DFT results

In2Ga3AsBi4 (R3m) was studied in LDA, where its density of states within about 0.2 eV of the Fermi energy equals 0.154 states/eV per atom.
Within PBEsol, PtCrZr2 (Cmmm) (remark: doubtful: it relaxed to a cell whose proportions differ from the given one's by over 8%) is found to have a magnetization M of 0.1 μB per atom.
Sn2LiNaF6 (R3) was studied in HSE06, where its heat of formation equals -2.5 eV per atom.
Within MACE-MPA-0 (machine-learned potential), Zn6HfSc2 (P6/mmm) is found to have a bulk modulus B of 83 GPa.
Within HSE06, AlGaPSb (P3m1) is found to have an effective mass of electrons of 0.19 m₀.
CaLaZn (I4mm) was studied in SevenNet-l3i5 (machine-learned potential) (remark: without LO-TO splitting), where its highest-frequency Γ mode without LO–TO splitting equals 120 cm^-1.
2H-WS2 (P63/mmc) (at 4.5 GPa) was studied in DD-RSH-CAM, where its theoretical energy band gap equals 1.2 eV. Measurements on WS2 (2H, P63/mmc) at ambient pressure find a band gap of 1.35 eV.
MoNi (Pmma) (on the lattice of MoRh) was studied in LDA, where its density of states within about 0.2 eV of the Fermi energy equals 1.020 states/eV per atom.
Within PET-OMAD-S (machine-learned potential), HfO2 (P4_2/nmc) (at 2.5 gigapascals) is found to have a second-order elastic constant C44 of 37.93 GPa and an isotropic Poisson ratio (VRH) of 0.314. In the lab, HfO2 (phase not stated) at ambient pressure shows a Poisson's ratio of 0.25 (bulk value).
GeSi3 (I-42d) ([100] axis strained uniaxially by +3%) was studied in HSE06, where its wavenumber of the lowest-lying optical phonon at the Brillouin zone centre (negative if imaginary) equals 123.7 cm^-1.
Within HSE06, AlScN2 (P-4m2) (at 2 gigapascals) is found to have a theoretical energy band gap of 3.3 eV.
CuSc2CrO6 (C2/m) was studied in PBEsol (remark: doubtful), where its bulk modulus B equals 127 GPa.
Ag4AuSn (C2) (-1.2% uniaxial strain along [001]) was studied in PBEsol, where its wavenumber of the lowest-lying optical phonon at the Brillouin zone centre (negative if imaginary) equals 65.21 cm^-1.
ZnPd3In2 (P4/mmm) (with the lattice vectors of Mg2Pd3Zn) was studied in PBEsol, where its density of states within about 0.2 eV of the Fermi energy equals 0.397 states/eV per atom, its free-carrier plasma energy averaged over all directions equals 6.853 eV, its Drude ħω_p (ab-plane component) equals 6.787 eV, its unscreened plasma frequency along c equals 6.984 eV, its ρ0λ averaged over transport directions equals 9.622 10⁻¹⁶ Ω m² and its in-plane ρλ product equals 8.951 10⁻¹⁶ Ω m².
MnCd4SeTe4 (R3m) was studied in PBEsol (remark: not the ground state), where its cell volume per atom equals 32 A^3/atom.
Within HSE06+D3, TiHf2S6 (P-3m1) ((0001) plane strained biaxially by +2%) (remark: without LO-TO splitting) is found to have a highest-frequency Γ mode without LO–TO splitting of 355 cm^-1.
Within r2SCAN+rVV10, Co2MnMg (P4/mmm) ((001) plane strained biaxially by -1.5%) is found to have a cell volume per atom of 12 A^3/atom.
AlIn3As3Sb (Pmm2) was studied in BEEF-vdW, where its cell volume per atom equals 30 A^3/atom.
OsNaCsO4 (I-4) was studied in HISS+SOC, where its theoretical smallest direct gap equals 3.252 eV, its polycrystalline shear modulus in the Voigt-Reuss-Hill approximation equals 5.97 GPa, its Young's modulus (Voigt–Reuss–Hill average) equals 15.93 GPa, its second-order elastic constant C11 equals 31.36 GPa, its second-order elastic constant C12 equals 6.43 GPa and its second-order elastic constant C13 equals 11.30 GPa.
Within vdW-DF2, SnY3Sb4 (Pm-3m) is found to have a bulk modulus B of 49 GPa.
InZnCu (F-43m) was studied in PBEsol, where its intrinsic resistivity at 300 K equals 5 uOhm cm.
Within HISS, Ag3Pd5 (Cmmm) ([010] axis strained uniaxially by +1.6%) is found to have a density of states within about 0.2 eV of the Fermi energy of 0.381 states/eV per atom, an E(ε) − E(0) of 1.110 meV per atom and an applied uniaxial stress (σ > 0 for tension) of 1.575 GPa.
Within PET-OMat-S (machine-learned potential), In5GaP5As (P3m1) (+1% biaxial strain in the (11-20) plane) is found to have an E(ε) − E(0) of 1.971 meV per atom and a mean in-plane stress (negative in compression) of 1.189 GPa.
PtTaSi (P6_3mc) was studied in PET-OMat-S (machine-learned potential) (remark: without LO-TO splitting), where its highest-frequency Γ mode without LO–TO splitting equals 310 cm^-1.
FrLiZnPo2 (I-4m2) was studied in HSE06, where its cell volume per atom equals 35 A^3/atom.
Ti3TaC4 (Pm-3m) was studied in MACE-MPA-0 (machine-learned potential), where its wavenumber of the lowest-lying optical phonon at the Brillouin zone centre (negative if imaginary) equals 183.1 cm^-1.
Within PBEsol, rock salt YN (Fm-3m) is found to have a cell volume per atom of 14 A^3/atom. Experimentally, it has a volume of 14.65 Å³/atom (diffraction).
MoWO6 (R3m) ([0001] axis strained uniaxially by -1%) was studied in AM05, where its theoretical smallest direct gap equals 1.825 eV.
Ca3InAsO3 (P63/mmc) was studied in r2SCAN, where its theoretical smallest direct gap equals 0.522 eV.
Pb2MgSnTe4 (R3m) (+2% biaxial strain in the (11-20) plane) was studied in sX-LDA, where its theoretical smallest direct gap equals 0.911 eV.
Within r2SCAN, MoW4Ta3 (Pmm2) is found to have a cell volume per atom of 17 A^3/atom.
Within HSE06, Ag2ZnGeSeTe3 (Cm) (remark: doubtful) is found to have a theoretical smallest direct gap of 0.382 eV.